Calculated properties

In experiments on AlAs (F-43m), the volume is 22.67 Å³/atom (diffraction). We ran PET-OMat-S (machine-learned potential) on cubic AlAs and found that its average volume per atom is 23.6 Å³/atom.
When a neutral aluminum-on-arsenic antisite (AlAs) in ordered AlAs0.5Sb0.5 [P-4m2, No. 115] (relative to the pure elements, supercell of 32 atoms) is calculated with RPBE (remark: doubtful: it includes the strain energy of another functional's geometry), the energy of formation is 2.99 eV.
When a neutral vacancy on the titanium sublattice (VTi) (site 2 of 2) in ordered Zr0.5Ti0.5N [Cmmm, No. 65] (32-atom simulation cell) is calculated with GGA-PBEsol, the average DOS within approximately ±0.4 eV of the Fermi level is 0.343 states/eV per atom.
When a neutral vacancy on the gallium sublattice (VGa) (site 1 of 3) in ordered Ga0.5Al0.5N [Cm, No. 8] (36-atom simulation cell) is calculated with GGA-PBEsol, the total spin moment per cell is 3 Bohr magnetons and the maximum site-projected spin moment is 0.426 Bohr magnetons.